{"compound": "double perovskite La2LiNbO6", "system": "+1% (001) biaxial strain", "method": "MACE-MPA-0 (machine-learned potential)", "volume [Å³ per atom]": 13.4}
{"compound": "BiNbO4", "space_group": "#15", "system": "-2% (001) biaxial strain", "measured": "unstrained BiNbO4 (P-1): volume = 13.55 Å³/atom (diffraction)", "method": "LC-ωPBE", "volume [Å³ per atom]": 12.7}
{"compound": "NbV3Au2", "space_group": "P-1", "method": "SevenNet-l3i5 (machine-learned potential)", "volume [Å³ per atom]": 15.8}
{"compound": "Co2P2Zr", "space_group": "#164", "method": "r²SCAN+rVV10", "volume [Å³ per atom]": 13.8}
{"compound": "KBaHf2O6", "space_group": "Fm-3m", "method": "r2SCAN", "remark": "doubtful", "volume [Å³ per atom]": 14.4}
{"compound": "C40 CrSi2", "space_group": "P6222", "system": "-1% biaxial strain in the (0001) plane", "measured": "unstrained CrSi2 (P6422): volume = 12.02 Å³/atom (diffraction)", "method": "PBEsol", "volume [Å³ per atom]": 11.4}
{"compound": "As2BaHf", "space_group": "#166", "method": "PET-OMat-S (machine-learned potential)", "volume [Å³ per atom]": 27.0}
{"compound": "B2 RuV", "space_group": "#221", "measured": "volume = 13.50 Å³/atom (diffraction)", "method": "WC", "volume [Å³ per atom]": 13.2}
{"compound": "Al2F9Sc", "space_group": "#164", "method": "SevenNet-l3i5 (machine-learned potential)", "volume [Å³ per atom]": 13.6}
{"compound": "L12 Pd3V", "measured": "Pd3V (I4/mmm): volume = 14.34 Å³/atom (diffraction)", "method": "HSE06", "remark": "doubtful", "volume [Å³ per atom]": 15.0}
{"compound": "ordered PtS0.75Se0.5Te0.75", "space_group": "#156", "method": "optB88-vdW", "volume [Å³ per atom]": 23.0}
{"compound": "CoRhTa", "space_group": "#194", "system": "+1.5% (0001) biaxial strain", "method": "HSE06", "volume [Å³ per atom]": 13.8}